| Compound | Symmetry | Case | Functional | Result | experiment |
|---|---|---|---|---|---|
| VBaNaO4 | P3m1 | - | HSE06 | calculated E_gap 5.31 eV | - |
| RbFe2Cl2F5 | P21/m | - | r2SCAN+rVV10 | maximum local magnetic moment 3.91 Bohr magnetons; spontaneous magnetization 0.00 T; FM stabilisation energy against the most favourable competing order -61 meV per magnetic atom | - |
| AlCuLi4Se4 | P21/m | - | r2SCAN+rVV10 | ρ_calc 3.92 g/cc; decomposition energy ΔEd (compound minus competing phases) 24 meV atom⁻¹; E_coh per atom 3.65 eV per atom | - |
| RbGeI3 | P212121 | - | r2SCAN+rVV10 | net spin moment 0.00 μB per atom | - |
| MnKCl3 | Pnma | double counting: following, kelvin: 600 | PBEsol+DMFT at 600 K, paramagnetic | DMFT band gap in the paramagnetic phase 5.3 eV; max. long-lived local moment mz (DMFT, PM phase) 4.9 Bohr magnetons; highest DMFT-calculated instantaneous local moment along the quantization axis 4.88 Bohr magnetons | - |
| Sr3BrClF4 | Cmmm | - | PBE | calculated E_gap 5.23 eV | - |
| SnF4 | P4/mbm | - | r2SCAN+rVV10 | ρ_calc 3.10 g/cc; E_coh per atom 3.98 eV per atom | SnF4 (I4/mmm): cohesive energy = 3.69 eV per atom (heats of formation); SnF4 (tetragonal, I4/mmm): density = 4.78 g/cm³ |
| NaI | P63mc | - | PBE | volume per atom 45.8 Å^3/atom | NaI (Fm-3m): volume = 33.90 Å³/atom (diffraction) |